According to DFT (PBEsol), AlWN3 (Ama2) has a static dielectric constant of 10.9. At the r²SCAN+D3(BJ) level, AlGa₂AsO₇ (Cm, monoclinic) shows a hole mass (harmonic mean over directions) of 4.320 m_e. At the r²SCAN+D4 level, LiLa₂CuO₂S₂ (P4̄m2, tetragonal) (remark: without LO-TO splitting) shows a highest zone-center phonon of 490 cm-1. At the revTPSS level, Ga₂TeSSe (Cc, monoclinic) (remark: doubtful: it includes the strain energy of another functional's geometry) shows a formation energy of -0.51 eV/atom. At the r2SCAN meta-GGA level, scheelite-type barium tungsten oxide (I4₁/a, tetragonal) (biaxially strained by +3% in the (001) plane) shows a lattice constant a of 5.813 Å, a lattice constant c of 12.31 Å, a density of 6.147 g/cm³, a mean distance to the nearest neighbour of 1.944 Å, a shortest distance from Ba to its first shell of neighbours of 2.729 Å and a longest distance from Ba to its first shell of neighbours of 2.888 Å. Experiment gives unstrained BaWO4 (I41/a) a = 5.604, c = 12.708 Å (X-ray powder diffraction). Experiment gives unstrained BaWO4 (tetragonal, I41/a) a density of 6.4 g/cm³. At the PBEsol0 level, BeSe (beryllium selenide) (P4₂/mnm, tetragonal) (-1% strain applied along the [001] axis) shows a theoretical band gap of 4.25 eV. As measured, unstrained BeSe (F-43m) has a band gap of 4.2 eV. At the SCAN+rVV10 level, ordered InSb₀.₅As₀.₅ (P4/mmm, tetragonal) shows a volume of 25.3 Å³/atom. At the PET-OMat-S (machine-learned potential) level, ordered In₁.₅Ga₀.₅NSb (C2/m, monoclinic) (remark: without LO-TO splitting) shows a highest zone-center phonon of 426 cm-1. According to rev-vdW-DF2, Pb₃HgSnTe₅ (R3m, rhombohedral) has a formation energy of -0.37 eV/atom. At the PET-OMat-S (machine-learned potential) level, Ga3AlN2P2 (P3m1) shows a shear modulus (Hill average) of 58.74 GPa, a Young's modulus (Hill average) of 148.6 GPa, an elastic constant C11 of 185.1 GPa, an elastic constant C12 of 63.18 GPa, an elastic constant C13 of 55.81 GPa and an elastic constant C33 of 232.6 GPa. At the r2SCAN meta-GGA level, LaZrPd₂Ge₂ (P3̄m1, trigonal) shows a theoretical band gap of 0.00 eV. At the MACE-MPA-0 (machine-learned potential) level, Y2PdZnO6 (R-3) shows a formation energy of -2.26 eV/atom. According to optPBE-vdW, ordered Cs₀.₅Na₀.₅Cl (P4/nmm, tetragonal) has a lowest optical phonon at the zone centre (negative if imaginary) of 28.01 cm⁻¹. According to r2SCAN meta-GGA, ordered Al₀.₂₅Ga₀.₇₅Te (Pm3̄m, cubic) has a formation energy of -0.24 eV/atom. According to r2SCAN meta-GGA, ordered KNa₀.₂₅Li₀.₇₅S₀.₅Se₀.₅ (Fmm2, orthorhombic) has a mean distance from Na to its 4 nearest neighbours of 2.738 Å. At the PET-MAD-S 1.6 (machine-learned potential) level, Cu₂Al₃ (P3̄m1, trigonal) (remark: without LO-TO splitting) shows a highest zone-center phonon of 360 cm-1. According to r2SCAN meta-GGA, Y4Te5Se3 (Fmm2) has a formation energy of -1.49 eV/atom. At the RPA@r²SCAN level, V₄GaSiC₂ (P6̄m2, hexagonal) shows a formation energy of -0.55 eV/atom. According to r2SCAN meta-GGA, SrAl2O4 (P21/m) has an electron effective mass of 1.19 m_e. According to HSE06+D3(BJ), ZrTi₂Te₆ (P3̄1m, trigonal) has a density of states within about 0.2 eV of the Fermi level of 0.285 states/eV per atom. According to MS0, WSe3 (Imma) has a volume of 22.9 Å³/atom. At the GAM level, ordered Cs₀.₅Rb₀.₅S (Imm2, orthorhombic) (remark: doubtful) shows a hole mass (harmonic mean over directions) of 2.438 m_e. According to rSCAN, YCr2Ga2C (P4/mmm) has a density of states within about 0.2 eV of the Fermi level of 0.277 states/eV per atom, a spin polarisation near the Fermi level of 9.76 % and a largest spin moment on one atom of 2.064 μB. According to DFT (PBEsol), Cs₂Ag₃H₅ (C2/m, monoclinic) has a formation energy of 0.02 eV/atom. According to WC, Ti₅Rh₃ (P4/mmm, tetragonal) has a density of states within about 0.2 eV of the Fermi level of 0.783 states/eV per atom. According to OFR2, FeSi2 (Fm-3m) has a formation energy of -0.22 eV/atom. In the lab, FeSi2 (β-lebeauite, Cmce) shows a formation enthalpy of -19.4 kcal/mol (298 K). According to M11-L, LaSc₄ (I4/mmm, tetragonal) (+1.2% strain applied along the [001] axis) has a density of states within about 0.2 eV of the Fermi level of 1.753 states/eV per atom. At the PET-OMat-S (machine-learned potential) level, La2RhNi2 (Immm) (remark: without LO-TO splitting) shows a highest zone-center phonon of 206 cm-1. According to rev-vdW-DF2, CuRhPt₄Al₆ (I4/mmm, tetragonal) has a density of states within about 0.4 eV of the Fermi level of 0.326 states/eV per atom. According to PET-OMAD-S (machine-learned potential), Y₂CuAl (Fm3̄m, cubic) has a bulk modulus of 64 GPa. According to PET-OMat-S (machine-learned potential), ZrTe (zirconium monotelluride) (P6̄m2, hexagonal) (biaxially strained by +1.6% in the (101̄0) plane) (remark: without LO-TO splitting) has a highest zone-center phonon of 196 cm-1. At the PET-OMat-S (machine-learned potential) level, SrFeCoSi2 (I-4m2) (+1.5% biaxial strain in the (001) plane) (remark: without LO-TO splitting) shows a highest zone-center phonon of 390 cm-1.